First-principles data

PBEsol gives CsNaGeF6 (space group P312) an average volume per atom of 18.9 Å^3/atom.
PBEsol predicts that CoNi2 (space group C2/m) has an average volume per atom of 10.4 Å^3/atom.
PBEsol gives InAlO3 (space group R3c) ((0001) biaxial strain, ε = -0.5%) an average volume per atom of 10.1 Å^3/atom.
HSE06 predicts that Li3TaO4 (space group I-43m) has an average volume per atom of 9.3 Å^3/atom. Measurements on Li3TaO4 (C2/c) find a volume of 9.43 Å³/atom (293 K, diffraction).
PBEsol gives Hf2Ta3Al6 (space group Cmmm) an average volume per atom of 16.9 Å^3/atom.
rev-vdW-DF2 predicts that AsSe (space group P2_1/c) (under 4 GPa) has an average volume per atom of 22.5 Å^3/atom. As measured, AsSe (P21/c) at ambient pressure has a volume of 26.68 Å³/atom (diffraction).
PET-OMat-S (machine-learned potential) gives TiNb4 (space group I4/m) (under 6 GPa) an average volume per atom of 17.4 Å^3/atom.
PBEsol predicts that PtNi7 (space group P-6m2) ((0001) biaxial strain, ε = +1.2%) has an average volume per atom of 11.3 Å^3/atom.